DFT results

Ag<sub>2</sub>GaVTe<sub>4</sub> (I-4), ε_[001] = +2%, uniaxial by BLYP → net magnetic moment μ 0.25 μB/atom
SnMgO2 (P21/m), -1.5% biaxial strain in the (001) plane, other dimensions held by PBE+D3(BJ) (remark: doubtful) → m<sub>h</sub>* (harmonic average over directions) 1.316 m_e
Ge<sub>2</sub>SiN<sub>4</sub> (R3m), (0001)-plane biaxial strain: +0.75% by DFT (PBE) → cell volume per atom 9.8 Å³/atom
BiSb<sub>5</sub>Te<sub>9</sub>, nanosheet, uniaxially strained by +0.5% along a shortest lattice vector by DFT (PBE) → electron effective mass m* 0.10 m_e
Ca<sub>2</sub>Mg<sub>4</sub>AsBi<sub>3</sub> (P3m1) by r2SCAN meta-GGA → unit-cell parameter a 4.648 Å, unit cell dimension c 15.13 Å, mass density 5.160 g/cm³, mean distance to the closest neighbouring atom 2.899 Å
CaPb<sub>3</sub>Se<sub>2</sub>S<sub>2</sub> (P4/mmm) by DFT (PBEsol) → cell volume per atom 26.4 Å³/atom
Ge (Cmcm) by SevenNet-l3i5 (machine-learned potential) → polycrystalline shear modulus in the Voigt-Reuss-Hill approximation 19.37 GPa, Hill-averaged Young's modulus 50.58 GPa, E − E(diamond structure) 112.4 meV per atom [measured: Ge (Fd-3m): shear modulus = 52 GPa (300 K, sqrt(C44(C11-C12)/2) from single-crystal constants), Young's modulus = 130 GPa]
ordered Bi<sub>2</sub>Se<sub>1.5</sub>Te<sub>1.5</sub> (C2/m) by rev-vdW-DF2 → calculated energy gap 0.00 eV
RuCo<sub>5</sub>Ni (Cm), ε_[010] = +2.4%, uniaxial by DFT (PBEsol) → net magnetic moment μ 1.23 μB/atom
magnetite (Fe<sub>3</sub>O<sub>4</sub>), (001)-plane biaxial strain: +0.8% by DFT (PBE) → net magnetic moment μ 0.57 μB/atom [measured: unstrained Fe3O4 (spinel, Fd-3m): saturation moment per atom = 0.6 μB]
LiBaAs (P-6m2), -2.4% biaxial strain in the (0001) plane by DFT (PBEsol) → E<sub>strain</sub> 9.509 meV per atom, ⟨σ<sub>∥</sub>⟩ (tension positive) -2.490 GPa
HgZnGaP2 (P2/m) by DFT (PBE) → mean P-site bond distance (CN = 5) 2.524 Å
tetragonal WSi2 (I4/mmm), -3.6% uniaxial strain along [001] by DFT (PBE) (remark: without LO-TO splitting) → highest phonon wavenumber at q = 0 (without LO–TO splitting) 492 cm-1 [measured: WSi2 (I4/mmm): highest zone-centre phonon = 450 cm⁻¹ (film, Raman scattering)]
HgZnSe2 (R3m) by PET-MAD-S 1.6 (machine-learned potential) → cell volume per atom 26.1 Å³/atom
CaPbHf<sub>2</sub>O<sub>6</sub> (P4/mmm) by PW91 (remark: doubtful) → m<sub>h</sub>* (harmonic average over directions) 1.883 m_e
CoFe (C2/m) by DFT (PBEsol) → unit-cell parameter a 4.848 Å, b-axis length 7.908 Å, unit cell dimension c 6.813 Å, mass density 8.756 g/cm³, mean distance to the closest neighbouring atom 2.398 Å, ∠(a, c) of the conventional cell 90.15 deg [measured: CoFe (phase not stated): density = 8.3 g/cm³ (Permendur, nominal 50% Co)]
KGeAsBr2 (P-6m2), at 1.5 GPa by DFT (PBE) → DOS near E<sub>F</sub> (about ±0.2 eV) 1.206 states/eV per atom
HfSnSe4 (R-3m), at 6 GPa by LDA (VWN) → calculated energy gap 0.00 eV
HfPtS4 (P2/m), +1.5% biaxial strain in the (100) plane, other dimensions held by HSE03 → calculated minimum direct energy gap 1.669 eV
Mn<sub>2</sub>AuZn (P4/mmm), ε_[001] = -0.75%, uniaxial by DFT (PBE) → mean strain normal to the load axis 0.338 %
cubic SrF2 (Fm-3m), at 2 GPa by PBE+D4 → calculated energy gap 6.97 eV
EuMg<sub>2</sub>Sb<sub>2</sub> (P-3m1), pressure: 6 GPa by r2SCAN meta-GGA → net magnetic moment μ 1.40 μB/atom [measured: EuMg2Sb2 (trigonal CaAl2Si2-type, P-3m1) at ambient pressure: saturation moment per atom = 1.4 μB (single crystal, in a saturating field, 1.8 K, isothermal magnetization up to 5.5 T)]
AgHgI<sub>2</sub> (P3m1) by PBE+SOC → calculated energy gap 0.00 eV
CsCl-type LiAg (Pm-3m) by PET-OMAD-S (machine-learned potential) → bulk modulus B 48 GPa